{"compound": "La4NpS5", "space_group": "I4/m, tetragonal", "method": "DFT (r2SCAN)", "largest local moment [μB]": 3.73, "μ0M [T]": 0.00, "Fermi-level spin polarization magnitude [%]": 0.0, "energy of the lowest non-ferromagnetic order relative to the ferromagnetic state [meV per magnetic atom]": -19}
{"compound": "MgCo2B2", "space_group": "Cmmm", "method": "DFT (r2SCAN)", "largest local moment [μB]": 0.87, "μ0M [T]": 0.00, "Fermi-level spin polarization magnitude [%]": 0.0, "energy of the lowest non-ferromagnetic order relative to the ferromagnetic state [meV per magnetic atom]": -19}
{"compound": "B27 iron monoboride", "method": "DFT (r2SCAN)", "largest local moment [μB]": 2.19, "μ0M [T]": 0.00, "Fermi-level spin polarization magnitude [%]": 0.0, "energy of the lowest non-ferromagnetic order relative to the ferromagnetic state [meV per magnetic atom]": -11, "experimental value": "ordered moment 1.1 μB (for Fe, 4 K, magnetisation), saturation moment per atom 0.549 μB (powder, magnetometry)"}
{"compound": "Mn2O3", "space_group": "R-3", "method": "hybrid DFT (HSE06)", "largest local moment [μB]": 4.08, "μ0M [T]": 0.00, "energy of the lowest non-ferromagnetic order relative to the ferromagnetic state [meV per magnetic atom]": -53, "experimental value": "Mn2O3 (Pbca): ordered moment 3.5 μB (for Mn, 2 K, neutron powder diffraction)"}